{"compound": "indium scandium nitride (InSc₄N₅)", "space_group": "R3̄m", "method": "DFT (PBEsol)", "V/N [A^3/atom]": 11.5}
{"compound": "rutile VO2", "space_group": "P42/mnm", "method": "r2SCAN meta-GGA", "N(E) within ~0.2 eV of EF [states/eV per atom]": 0.772}
{"compound": "TaMoS3Se", "space_group": "P3m1", "method": "rev-vdW-DF2", "N(E) within ~0.2 eV of EF [states/eV per atom]": 0.431}
{"compound": "tantalum niobium tungsten selenide (TaNbW₂Se₈)", "space_group": "P6̄m2", "method": "rev-vdW-DF2", "E_f [eV per atom]": -0.69}
{"compound": "molybdenum boride (MoB)", "space_group": "I4₁/amd", "method": "AM05", "remark": "doubtful: the average over energy may be far from the value at the Fermi level itself, and can even change the other way", "N(E) within ~0.2 eV of EF [states/eV per atom]": 0.322}
{"compound": "Ni", "space_group": "Fm3̄m", "method": "DFT (PBE)", "Debye temperature (elastic) [K]": 495.8, "expt.": "Debye temperature = 456 K (calorimetric, specific-heat curve fitting)"}
{"compound": "Ga₃InSe₃S", "space_group": "P3m1", "system": "uniaxial strain ∥ [11̄00]: +3%", "method": "DFT (PBE)", "calculated Eg^dir [eV]": 0.337}
{"compound": "iron antimonide (FeSb₃)", "space_group": "Im3̄", "system": "in the unit cell of RhSb₃", "method": "DFT (PBE)", "magnetic moment per atom [μB/atom]": 0.25}
{"compound": "Nb2Mo2Se5S", "space_group": "Pm", "method": "vdW-DF-cx", "N(E) within ~0.2 eV of EF [states/eV per atom]": 0.429}
{"compound": "PbGe₅C₂", "space_group": "P3m1", "method": "GFN1-xTB (tight binding)", "V/N [A^3/atom]": 21.0}
{"compound": "silver copper indium selenide (AgCuIn₂Se₄)", "space_group": "I4̄", "method": "MACE-MPA-0+D3(BJ) (machine-learned potential)", "E_f [eV per atom]": -0.40}
{"compound": "Mg₃S₂Se", "space_group": "P3̄m1", "system": "under biaxial strain of -2% in the (112̄0) plane", "method": "HSE06@PBE", "calculated Eg^dir [eV]": 4.224}
{"compound": "zinc-blende InP", "space_group": "F-43m", "system": "-0.5% biaxial strain in the (001) plane", "method": "GFN1-xTB (tight binding)", "V/N [A^3/atom]": 26.6, "expt.": "unstrained InP (F-43m): volume = 25.27 Å³/atom (diffraction)"}
{"compound": "Sn₂Ge₃C₃", "space_group": "P3m1", "method": "MACE-MPA-0 (machine-learned potential)", "E_f [eV per atom]": 0.60}
{"compound": "beta-tridymite SiO2", "space_group": "P63/mmc", "system": "+1.5% shear strain between [1-100] and [11-20]", "method": "DFT (PBEsol)", "avg. NN distance rNN [angstrom]": 1.609, "minimum first-shell distance around O [angstrom]": 1.608, "longest O bond length in the first coordination shell [angstrom]": 1.612}
{"compound": "magnesium zinc oxide (MgZnO₂)", "space_group": "P3m1", "method": "vdW-DF-cx", "E_f [eV per atom]": -2.18}